At the r²SCAN level, Ba2LiAuAs2 (space group P-6m2) ((10-10) biaxial strain, ε = -1%) shows a c-axis lattice parameter of 8.918 Å, a D_calc of 6.442 g/cm3, a nearest-neighbor distance averaged over all atoms of 2.905 Å, a shortest As–neighbor distance in the first coordination shell of 2.632 Å, a d_max from As to its first coordination shell of 2.669 Å and an out-of-plane strain normal to (10-10) of 0.568 %.

At the HSE06+D3 level, NiO2 (space group P6_3mc) ((0001) biaxial strain, ε = +1.5%) (remark: doubtful: two programs disagree under rVV10) shows a c-axis lattice parameter of 9.025 Å.

At the r²SCAN level, NaAgF6 (space group R-3) (+2% uniaxial strain parallel to [1-100]) shows a c-axis lattice parameter of 14.55 Å, a D_calc of 3.640 g/cm3, a nearest-neighbor distance averaged over all atoms of 1.943 Å, a shortest F–neighbor distance in the first coordination shell of 1.890 Å, a d_max from F to its first coordination shell of 1.891 Å and an average Poisson strain of -0.629 %.

According to r²SCAN, orthorhombic V2O5 (space group Pmmn) ((001) biaxial strain, ε = +1%) (remark: doubtful: two programs disagree under PBEsol) has a c-axis lattice parameter of 4.280 Å and a shortest O–neighbor distance in the first coordination shell of 1.574 Å. Measurements on V2O5 (Pmmn) find a = 11.51, c = 4.37 Å (single crystal, on the paper's own axes).

At the PBEsol level, Li3UO4 (space group I4/mmm) (+2% uniaxial strain along [100]) shows a c-axis lattice parameter of 8.334 Å, a D_calc of 6.420 g/cm3, a nearest-neighbor distance averaged over all atoms of 2.056 Å, a shortest O–neighbor distance in the first coordination shell of 1.995 Å, a d_max from O to its first coordination shell of 2.267 Å and an average Poisson strain of -0.478 %.

At the r²SCAN level, CsTlCu2Br3Cl (space group P1) ((001) biaxial strain, ε = +2.4%) (remark: doubtful: two programs disagree under PBEsol) shows a c-axis lattice parameter of 7.093 Å.

According to r²SCAN, CsK3Cu3Ag (space group Pmm2) (remark: doubtful: two programs disagree under PBEsol) has a c-axis lattice parameter of 12.15 Å.

According to HSE06, NiPtF6 (space group R-3) ((10-10) biaxial strain, ε = -1.5%) has a c-axis lattice parameter of 13.41 Å, a D_calc of 6.188 g/cm3, a nearest-neighbor distance averaged over all atoms of 1.939 Å, a shortest Pt–neighbor distance in the first coordination shell of 1.930 Å, a d_max from Pt to its first coordination shell of 1.932 Å and an out-of-plane strain normal to (10-10) of 1.322 %. In the lab, unstrained NiPtF6 (LiSbF6 type, R-3) shows a density of 6.35 g/cm³ (powder). In the lab, unstrained NiPtF6 (R-3) shows a = 4.93, c = 13.68 Å (diffraction).